Simulation summary

compound; symmetry; system; measured; method; remark; result
Cu3Se2; R32; at 16 GPa; Cu3Se2 (umangite, tetragonal, P-421m) at ambient pressure: density = 6.604 g/cm³ (298 K, natural mineral); r2SCAN; -; "cell parameter a 5.998 Å; c-axis lattice parameter 7.011 Å; theoretical density 7.949 g/cm^3; average nearest-neighbor distance 2.357 Å; shortest Cu–neighbor distance in the first coordination shell 2.357 Å; largest Cu–ligand distance in the first coordination shell 2.529 Å"
monoclinic SrAg2Te2; C2/c, #15; -; -; HSE06; -; "cell parameter a 5.089 Å; b-axis lattice constant 17.87 Å; c-axis lattice parameter 6.995 Å; theoretical density 5.844 g/cm^3; average nearest-neighbor distance 2.866 Å; β angle of the conventional unit cell 93.58 °"
orthorhombic Ta6NbWC4N4; Fmm2, #42; uniaxial strain ∥ [010]: -1%; -; r2SCAN; -; "cell parameter a 5.750 Å; b-axis lattice constant 5.892 Å; c-axis lattice parameter 20.65 Å; theoretical density 13.93 g/cm^3; average nearest-neighbor distance 2.216 Å; shortest W–neighbor distance in the first coordination shell 2.227 Å"
tetragonal CrZn; P4/nmm, #129; ↑↓↑↓ spin order; -; PBEsol; -; "cell parameter a 2.924 Å; c-axis lattice parameter 5.843 Å; theoretical density 7.803 g/cm^3; average nearest-neighbor distance 2.437 Å"
tetragonal KCu4S3; P4/mmm, #123; (001)-plane biaxial strain: +2%; "unstrained KCu4S3 (KCu4S3 type, P4/mmm): a = 3.899, c = 9.262 Å; unstrained KCu4S3 (tetragonal, P4/mmm): density = 4.565 g/cm³ (X-ray density)"; r2SCAN; -; "cell parameter a 3.928 Å; c-axis lattice parameter 9.115 Å; theoretical density 4.598 g/cm^3; average nearest-neighbor distance 2.452 Å; shortest Cu–neighbor distance in the first coordination shell 2.301 Å; largest Cu–ligand distance in the first coordination shell 2.887 Å"
rhombohedral Mn2NiMoO6; R3, #146; -; -; PBEsol; doubtful; "cell parameter a 4.873 Å; c-axis lattice parameter 14.28 Å; theoretical density 6.113 g/cm^3; average nearest-neighbor distance 1.943 Å"
rhombohedral Y3Pd2Al7; R-3m, #166; uniaxial strain ∥ [0001]: +2%; -; r2SCAN; -; "cell parameter a 5.458 Å; c-axis lattice parameter 26.48 Å; theoretical density 4.873 g/cm^3; average nearest-neighbor distance 2.758 Å; shortest Pd–neighbor distance in the first coordination shell 2.587 Å; largest Pd–ligand distance in the first coordination shell 2.647 Å"
paratellurite (tellurium dioxide); -; uniaxial strain ∥ [001]: +1%; "unstrained TeO2 (paratellurite, tetragonal, P41212): a = 4.81, c = 7.613 Å; unstrained TeO2 (tetragonal 422, P41212): density = 5990 kg/m³, or 5.99 g/cm³"; HSE06; -; "cell parameter a 4.856 Å; c-axis lattice parameter 7.763 Å; theoretical density 5.790 g/cm^3; average nearest-neighbor distance 1.869 Å; shortest O–neighbor distance in the first coordination shell 1.869 Å; largest O–ligand distance in the first coordination shell 2.111 Å"
tetragonal VNi5Cu2; I4/mmm, #139; -; -; PBEsol; -; "cell parameter a 3.539 Å; c-axis lattice parameter 13.79 Å; theoretical density 9.069 g/cm^3; average nearest-neighbor distance 2.453 Å"
monoclinic C5H12N2S; P21/c, #14; external pressure of 0.5 GPa; -; r²SCAN+D3(BJ); -; "cell parameter a 8.785 Å; b-axis lattice constant 9.635 Å; theoretical density 1.311 g/cm^3; average nearest-neighbor distance 1.120 Å; shortest N–neighbor distance in the first coordination shell 1.021 Å; largest N–ligand distance in the first coordination shell 1.022 Å"
triclinic C20H10N4S2; P-1, #2; external pressure of 2 GPa; -; r²SCAN+D3(BJ); -; "cell parameter a 3.582 Å; b-axis lattice constant 6.863 Å; c-axis lattice parameter 14.64 Å; theoretical density 1.723 g/cm^3; average nearest-neighbor distance 1.200 Å; shortest H–neighbor distance in the first coordination shell 1.026 Å"
monoclinic K2SnHfSe4; P2/m, #10; ordering with P2/m symmetry, 46% of pairs unlike; -; r2SCAN; -; "cell parameter a 7.375 Å; b-axis lattice constant 4.076 Å; c-axis lattice parameter 7.822 Å; theoretical density 5.094 g/cm^3; average nearest-neighbor distance 2.876 Å"
cubic LiMgPtPb; F-43m, #216; -; -; PBEsol; -; "cell parameter a 6.566 Å; theoretical density 10.17 g/cm^3; average nearest-neighbor distance 2.843 Å"
triclinic K2CrSi3O9; P1, #1; -; -; PBE+U; -; "cell parameter a 7.648 Å; b-axis lattice constant 7.661 Å; c-axis lattice parameter 7.665 Å"
CsBe4P3; P4/mmm; -; -; r2SCAN; -; "cell parameter a 3.681 Å; c-axis lattice parameter 10.12 Å; theoretical density 3.173 g/cm^3; average nearest-neighbor distance 2.364 Å"
tetragonal AgInTe2 (silver indium telluride); I-42d, #122; external pressure of 2 GPa; AgInTe2 (chalcopyrite, I-42d) at ambient pressure: a = 6.406 Å, density = 6.12 g/cm³ (X-ray); HSE06; -; "cell parameter a 6.431 Å; c-axis lattice parameter 12.64 Å; theoretical density 6.071 g/cm^3; average nearest-neighbor distance 2.764 Å; shortest Ag–neighbor distance in the first coordination shell 2.759 Å; largest Ag–ligand distance in the first coordination shell 2.759 Å"
NbWTe4; -; sheet, +1% uniaxial strain in its plane, at right angles to a shortest lattice vector; -; r2SCAN; -; "cell parameter a 3.620 Å; b-axis lattice constant 6.336 Å; average nearest-neighbor distance 2.748 Å; distance between the outermost atomic planes 3.763 Å; shortest Nb–neighbor distance in the first coordination shell 2.785 Å; largest Nb–ligand distance in the first coordination shell 2.836 Å"
HfZrSeO5; Pm; -1.5% uniaxial strain along [010]; -; HSE06+D3; -; "cell parameter a 4.057 Å; b-axis lattice constant 3.225 Å; c-axis lattice parameter 8.193 Å; theoretical density 6.668 g/cm^3; average nearest-neighbor distance 1.907 Å; shortest Hf–neighbor distance in the first coordination shell 2.126 Å"
tetragonal ZrIrAs; P4/nmm, #129; -; -; r2SCAN; -; "cell parameter a 4.584 Å; c-axis lattice parameter 5.732 Å; theoretical density 9.879 g/cm^3; average nearest-neighbor distance 2.692 Å"
orthorhombic WS2F2; Cmcm, #63; -; -; r²SCAN+rVV10; doubtful: two programs disagree under rev-vdW-DF2; "cell parameter a 6.802 Å; b-axis lattice constant 7.637 Å"
tetragonal Sr2Cr3As2O2; I4/mmm, #139; spin-unpolarized; Sr2Cr3As2O2 (I4/mmm): a = 4.008, c = 18.821 Å (298 K, synchrotron powder X-ray diffraction); PBEsol; -; "cell parameter a 3.780 Å; theoretical density 6.122 g/cm^3; average nearest-neighbor distance 2.281 Å"
hexagonal ZnS (zinc sulfide); P63mc, #186; -; "a = 3.82, c = 50.08 Å (16-layer polytype, diffraction); ZnS (wurtzite, P63mc): density = 4.1 g/cm³ (synthetic)"; r2SCAN; -; "cell parameter a 3.810 Å; c-axis lattice parameter 49.77 Å; theoretical density 4.138 g/cm^3; average nearest-neighbor distance 2.333 Å; shortest Zn–neighbor distance in the first coordination shell 2.332 Å; largest Zn–ligand distance in the first coordination shell 2.338 Å"
NiAg5In4; C2/m; -1.2% biaxial strain in the (001) plane; -; r2SCAN; -; "cell parameter a 17.74 Å; b-axis lattice constant 4.100 Å; c-axis lattice parameter 5.641 Å; theoretical density 8.660 g/cm^3; average nearest-neighbor distance 2.685 Å; shortest Ni–neighbor distance in the first coordination shell 2.575 Å"
tetragonal LiAgAlGaS4; I-4, #82; -; -; HSE06; -; "cell parameter a 5.665 Å; c-axis lattice parameter 10.36 Å; theoretical density 3.395 g/cm^3; average nearest-neighbor distance 2.325 Å"
triclinic C4H12F4O2S2Sn2; P-1, #2; external pressure of 3 GPa; C4H12F4O2S2Sn2 (P-1): a = 5.672, b = 7.76, c = 7.88 Å (single crystal, 100 K, single-crystal X-ray diffraction, on the paper's own axes); r²SCAN+D3(BJ); -; "cell parameter a 5.253 Å; b-axis lattice constant 7.386 Å; c-axis lattice parameter 7.392 Å; theoretical density 3.035 g/cm^3; average nearest-neighbor distance 1.381 Å; shortest S–neighbor distance in the first coordination shell 1.536 Å"
In2TaNbO8; P2; +1.2% biaxial strain in the (010) plane; -; PBEsol; -; "cell parameter a 4.903 Å; b-axis lattice constant 5.731 Å; c-axis lattice parameter 5.220 Å; theoretical density 7.149 g/cm^3; average nearest-neighbor distance 1.967 Å; shortest Ta–neighbor distance in the first coordination shell 1.907 Å"
tetragonal Y4InS3; I4/mmm, #139; -; -; r2SCAN; -; "cell parameter a 5.734 Å; c-axis lattice parameter 11.43 Å; theoretical density 5.010 g/cm^3; average nearest-neighbor distance 2.823 Å"
orthorhombic LuSiNO2; Imma, #74; -; -; HSE06; -; "cell parameter a 5.038 Å; b-axis lattice constant 7.197 Å; c-axis lattice parameter 5.144 Å; theoretical density 8.871 g/cm^3; average nearest-neighbor distance 1.905 Å"
tetragonal Pb2ZrO2Se2; I4/mmm, #139; -; -; HSE06; -; "cell parameter a 4.195 Å; c-axis lattice parameter 16.23 Å; theoretical density 8.087 g/cm^3; average nearest-neighbor distance 2.556 Å; shortest Pb–neighbor distance in the first coordination shell 3.021 Å; largest Pb–ligand distance in the first coordination shell 3.164 Å"
trigonal MgHg5S2Te4; P3m1, #156; (0001)-plane biaxial strain: +1.2%; -; r2SCAN; -; "cell parameter a 4.546 Å; c-axis lattice parameter 21.74 Å; theoretical density 6.835 g/cm^3; average nearest-neighbor distance 2.721 Å; shortest Te–neighbor distance in the first coordination shell 2.780 Å; largest Te–ligand distance in the first coordination shell 2.859 Å"
tetragonal HgI (mercurous iodide); I4/mmm, #139; (001)-plane biaxial strain: -2%; "unstrained HgI (moschelite, I4/mmm): a = 4.92, c = 11.6 Å; unstrained HgI (tetragonal, I4/mmm): density = 7.7 g/cm³"; HSE06+D3; -; "cell parameter a 4.946 Å; c-axis lattice parameter 11.74 Å; theoretical density 7.574 g/cm^3; average nearest-neighbor distance 2.688 Å; shortest Hg–neighbor distance in the first coordination shell 2.627 Å; largest Hg–ligand distance in the first coordination shell 2.748 Å"
monoclinic CoNiC2; Pm, #6; -; -; r2SCAN; -; "cell parameter a 3.656 Å; b-axis lattice constant 2.526 Å; c-axis lattice parameter 3.746 Å; theoretical density 7.439 g/cm^3; average nearest-neighbor distance 1.705 Å; β angle of the conventional unit cell 113.9 °"